First-principles data

tetragonal silicon(IV) sulfide in I-42d, (110) biaxial strain, ε = -0.8% by M06 → computed smallest direct gap 5.082 eV
CsYHgSe3 in Cmcm by HSE06 → computed smallest direct gap 2.337 eV [expt.: band gap = 2.54 eV (single crystal, (001) face, single-crystal optical absorption)]
MoTe2 (molybdenum(IV) telluride) in P63mc by HSE06 → computed smallest direct gap 1.503 eV [expt.: MoTe2 (P63/mmc): smallest direct gap = 1.06 eV (spectroscopic ellipsometry)]
Mg3AlGaS6 in R3m by BLYP → computed smallest direct gap 0.255 eV
KTlS in P3m1, with the lattice vectors of RbTlS by r2SCAN0 → computed smallest direct gap 3.137 eV
AlB4N5 in I-4m2 by M06-2X → computed smallest direct gap 8.088 eV
Cd3PI3 in Pm by HSE06 → computed smallest direct gap 2.283 eV
Hf2TiGeC4 in P3m1, with the lattice vectors of Hf2TiSiC4 by HSE06 → computed smallest direct gap 1.898 eV
spinel CdIn2O4 in Fd-3m, -1% uniaxial strain along [001] by HSE06 → computed smallest direct gap 2.627 eV, energy relative to the unstrained cell 0.411 meV/atom, uniaxial stress, positive in tension -0.933 GPa
Sc2InAlN4 in R3m by AM05 → computed smallest direct gap 1.504 eV
Li2SrGeS4 in I-42m by PBEsol → computed smallest direct gap 1.971 eV [expt.: band gap = 3.75 eV (tetragonal)]
HfSnO4 in Cmmm by HSE06 → computed smallest direct gap 4.114 eV